Q: What does LDA give for CrIBr₂ (C2) (collinear AFM, moments changing sign from one (001) plane to the next)?
A: The largest spin moment on one atom is 3.283 μB.

Q: What does MS-PBEl give for manganese disulfide (P6₃mc) (↑↑ spin arrangement)?
A: The largest spin moment on one atom is 2.971 μB.
When MnS2 (pyrite, Pa-3) is measured, the ordered moment is 5 μB (for Mn).

Task: estimate the BEEF-vdW result for C12H12Br2Cl2CuN2 (P-1).
Answer: largest spin moment on one atom 0.459 μB

Q: What does r²SCAN give for Ba2IrInO6 (C2/m)?
A: The largest spin moment on one atom is 1.117 μB.

Task: estimate the PBEsol+SOC result for the thallium nickel aluminum fluoride TlNiAlF₆ (P312) ((0001)-plane biaxial strain: +3.6%).
Answer: largest spin moment on one atom 1.676 μB and largest orbital moment on one atom, in size 0.189 μB

Q: What does PBEsol give for the molybdenum bismuth fluoride MoBiF₆ (R3̄)?
A: The largest spin moment on one atom is 2.449 μB and the median energy of the optical transitions is 7.633 eV.

Q: What does HSE06 give for the potassium lithium vanadium fluoride KLiVF₆ (P312)?
A: The largest spin moment on one atom is 0.965 μB.

Task: estimate the r2SCAN0 result for RbGdSeS (P2/m) (in the CsGdSeS lattice).
Answer: largest spin moment on one atom 7.048 μB

Q: What does HSE06 give for RbKMoCl₄Br₂ (C2) (+1.2% uniaxial deformation along [001])?
A: The largest spin moment on one atom is 1.528 μB.

Task: estimate the r²SCAN result for Fe2P2O7 (P21/c).
Answer: largest spin moment on one atom 3.705 μB

Q: What does PBE+U give for the cobalt iron ruthenium oxide Co₃Fe₂RuO₈ (Cm)?
A: The largest spin moment on one atom is 4.170 μB.

Q: What does HSE06 give for the sodium osmium chloride Na₂OsCl₆ (R3̄) ((0001)-plane biaxial strain: -0.5%)?
A: The largest spin moment on one atom is 1.622 μB.

Q: What does r²SCAN give for the barium rhodium bismuth oxide BaRhBiO₆ (P3̄1c)?
A: The largest spin moment on one atom is 1.070 μB.

Q: What does PBEsol give for the rubidium sodium holmium fluoride Rb₂NaHoF₆ (I4/m)?
A: The largest spin moment on one atom is 3.857 μB.

Task: estimate the PBEsol result for Mg2Mn2S3Se (R3m) (remark: not the ground state).
Answer: largest spin moment on one atom 4.286 μB

Q: What does PBEsol+SOC give for the strontium uranium manganese oxide Sr₂UMnO₆ (Fm3̄m) (remark: doubtful)?
A: The largest spin moment on one atom is 1.976 μB and the largest orbital moment on one atom, in size is 0.342 μB.

Task: estimate the LDA result for the zirconium vanadium tin sulfide ZrVSnS₆ (P3m1).
Answer: largest spin moment on one atom 1.200 μB

Q: What does LDA+U give for Pb2FeTaO6 (P4/mmm) (-1.2% biaxial strain in the (110) plane) (remark: not the ground state)?
A: The largest spin moment on one atom is 4.197 μB.
Experiment gives unstrained Pb2FeTaO6 (alloy, R3m) an ordered moment of 3.08 μB (for Fe, 10 K, neutron powder diffraction).

Q: What does PBE+U give for the bismuth chromium niobium oxide Bi₃CrNbO₉ (P2₁)?
A: The largest spin moment on one atom is 2.180 μB.

Task: estimate the HSE06 result for the strontium uranium copper sulfide Sr₂UCu₂S₅ (C2/m).
Answer: largest spin moment on one atom 1.871 μB

Q: What does r²SCAN give for the ruthenium copper fluoride RuCuF₆ (P3̄1c) (in the RuAgF₆ lattice)?
A: The largest spin moment on one atom is 1.660 μB.

Task: estimate the BEEF-vdW result for the calcium manganese nitride Ca₂MnN₃ (P1̄).
Answer: largest spin moment on one atom 0.830 μB

Q: What does PBEsol+U give for the rubidium vanadium fluoride Rb₂VF₄ (I4/mmm) (120-degree spiral spin configuration)?
A: The largest spin moment on one atom is 2.226 μB and the energy relative to the parallel start is -19.09 meV per V atom.

Q: What does HSE06 give for the barium calcium iridium oxide BaCaIr₂O₈ (C2)?
A: The largest spin moment on one atom is 0.525 μB.

Task: estimate the PBEsol+SOC result for the silver manganese fluoride Ag₂MnF₆ (C2/m).
Answer: largest spin moment on one atom 2.766 μB and largest orbital moment on one atom, in size 0.031 μB

Q: What does PBEsol+U give for gadolinium oxytelluride (I4/mmm)?
A: The largest spin moment on one atom is 6.854 μB.

Q: What does r2SCAN+rVV10 give for CuFeBr₂I₂ (P1) ((001)-plane biaxial strain: +1%)?
A: The largest spin moment on one atom is 3.716 μB, the energy relative to the unstrained cell is 0.290 meV/atom and the mean in-plane stress, positive in tension is 0.145 GPa.

Q: What does TASK give for MoTlOCl4 (C2) (+3% uniaxial strain along [001], other dimensions held)?
A: The largest spin moment on one atom is 0.959 μB.

Task: estimate the mTASK result for the potassium nickel chloride K₂NiCl₅ (I4mm) (in the Rb₂NiCl₅ lattice).
Answer: largest spin moment on one atom 0.930 μB

Q: What does BEEF-vdW give for RuAgF6 (P-31c)?
A: The largest spin moment on one atom is 2.038 μB.

Q: What does r²SCAN give for Ba2FeTaO6 (P4/mmm) (P4/mmm order with 67% unlike pairs) (remark: not the ground state)?
A: The largest spin moment on one atom is 4.135 μB and the energy relative to the P4/mmm order with 33% unlike pairs is -9.314 meV/atom.

Task: estimate the r2SCAN+D3(BJ) result for C₄H₁₆Cl₄FeN₂ (P2₁/c) (P = 0.5 GPa).
Answer: largest spin moment on one atom 3.477 μB